DFT results

formula  space group  case  functional  V/N [Å3/atom]  experiment
PtBa8O2  C2/m  -  r2SCAN  42.3  -
Zr3Ti2Si3  P63/mcm  -  PBEsol  17.1  -
Ta5Nb3  P4/mmm  -  r2SCAN  18.0  -
ordered Ge0.4375Si0.5625  P1  -  r2SCAN  21.2  -
ScKHBP2O9  P-1  -  r2SCAN  12.0  volume = 11.97 Å³/atom (295 K, diffraction)
anatase TiO2  -  -  r2SCANh  11.3  volume = 12.01 Å³/atom (diffraction)
Zn4P6S18  C2/m  -  HSE06+D3  21.5  volume = 22.62 Å³/atom (diffraction)
palmierite-type V2Ba3O8  -  -  r2SCAN+rVV10  15.7  volume = 15.79 Å³/atom (diffraction)
Ti2Ba3O6  I4/mmm  -  r2SCAN  15.7  -
Pd23AuSb12Te12  R3  -  r2SCAN  21.4  -
Al15Ru7Ti8  Imm2  ISPIN = 1  r2SCAN  15.0  -
Hf4YN4  I4/m  -  r2SCAN  13.5  -
Cu2SrLi4  Cmmm  -  r2SCAN  20.6  -
RbCu2Se2  I4/mmm  -  r2SCAN+rVV10  22.0  -
Ga2GeS  I-42d  -  r2SCAN+rVV10  21.8  -
TiHfCN  R3m  -  r2SCAN  11.0  -
Ti2CrO6  C2/m  -  r2SCAN+U  9.4  -
BaCuSF  P4/nmm  -  r2SCAN  19.0  -
HfBa2O4  I4/mmm  -  r2SCAN  16.7  -
alpha-LaB3O6  -  -  r2SCAN  10.6  volume = 10.60 Å³/atom (diffraction)
WPa4Sr7F44  P1  -  r2SCAN  15.8  -
Ga16BeMg7Si8As32  I-42m  -  r2SCANh  22.7  -
La8Si8CO28  P1  ISPIN = 1  r2SCAN  13.2  -
Ga2Ta5C3  R-3m  -  r2SCAN  13.5  -
GaNi4La2Ge3  P-4m2  -  r2SCAN  17.1  -
Cu3Ag3P2S8  P1  -  HSE06  19.6  -
Ag18Bi5WSe18  P1  -  r2SCAN+rVV10  23.5  -
AgMg2Sc  Fm-3m  -  r2SCAN  19.7  -
GaCa2SbN4  P21  ISPIN = 1  HSE06  14.3  -
Co20Ga3B6  Fm-3m  -  r2SCAN  9.7  -
HfLi2Se2S  Immm  -  r2SCAN+rVV10  19.1  -
TiMg6O8  Fm-3m  -  r2SCAN+rVV10  9.9  -